When La2AlNiO6 [P4/mmm, #123] (biaxially strained by -1% in the (001) plane) is calculated with DFT (PBEsol) (remark: doubtful), the maximum atom-resolved spin moment is 0.182 μ_B.

We ran DFT (PBE) on a sheet of CrCl3 (on the lattice of CrBr3) and found that its maximum atom-resolved spin moment is 2.758 μ_B.

We ran DFT (PBEsol) on A-neodymium sesquioxide (biaxially strained by +0.5% in the (0001) plane) and found that its maximum atom-resolved spin moment is 2.827 μ_B, its E_strained − E_unstrained is 0.485 meV atom⁻¹ and its average in-plane normal stress (+ tensile, − compressive) is 1.256 GPa. Measurements on unstrained Nd2O3 (trigonal A-type, P-3m1) find an ordered moment of 1.87 μB (ceramic, for Nd, 0.28 K, neutron powder diffraction).

When CdHgV2O7 [Ima2, #46] is calculated with PBE+U, the maximum atom-resolved spin moment is 0.000 μ_B.

We ran PBE+U on PtV2Nb2O9 [Cmc21, #36] and found that its maximum atom-resolved spin moment is 1.880 μ_B.

When KLiFeO2 [Cccm, #66] is calculated with PBE+U, the maximum atom-resolved spin moment is 3.640 μ_B.

We ran DFT (PBE) on Hf2FeIr5B2 [P4/mbm, #127] and found that its maximum atom-resolved spin moment is 2.940 μ_B.

We ran PBE+U on Mn6BiO8 [Fm-3m, #225] and found that its maximum atom-resolved spin moment is 4.400 μ_B.